Calculated properties

compound & symmetry & case & functional & remark & result & experiment \\
\hline
Ge3Si & P-4m2 & - & GFN1-xTB (tight binding) & doubtful: the gap is so narrow that the bands may be inverted & hole mass (harmonic mean over directions) 0.070 m_e & - \\
Zr2Hg3Cs2S8 & P-1 & - & hybrid DFT (HSE06) & - & computed band gap 3.05 eV & - \\
MgCa2Se3 & Immm & - & LAK & - & volume 24.7 Å³/atom & - \\
rock-salt hafnium nitride & - & +2% biaxial strain in the (111) plane & DFT (r2SCAN) & - & density of states within about 0.2 eV of the Fermi level 0.296 states/eV per atom; mean Fermi velocity 10.95 10⁵ m/s; Drude plasma energy (mean over directions) 9.074 eV; Drude plasma energy (in the basal plane) 9.076 eV; Drude plasma energy (along c) 9.072 eV; resistivity times mean free path, ρλ (mean over directions) 6.890 10⁻¹⁶ Ω m² & HfN (Fm-3m): plasma energy 8.09 eV (film, 295 K, Drude-Lorentz fit to published optical spectra), plasma energy 7.3 eV (film, 295 K, Drude-Lorentz fit to published optical spectra) \\
InSn3O & Pm-3m & - & GAM & - & lowest optical phonon at the zone centre (negative if imaginary) -187.4 cm⁻¹ & - \\
TiSi3C4 & P3m1 & at 5 GPa & hybrid DFT (HSE06) & - & computed band gap 1.73 eV & - \\
Hg3Mg5S5Se3 & P3m1 & - & DFT (r2SCAN) & - & formation energy -1.08 eV/atom & - \\
Nb3Ti & Fm-3m & - & hybrid DFT (HSE06) & - & density of states within about 0.2 eV of the Fermi level 1.384 states/eV per atom; mean Fermi velocity 5.494 10⁵ m/s & - \\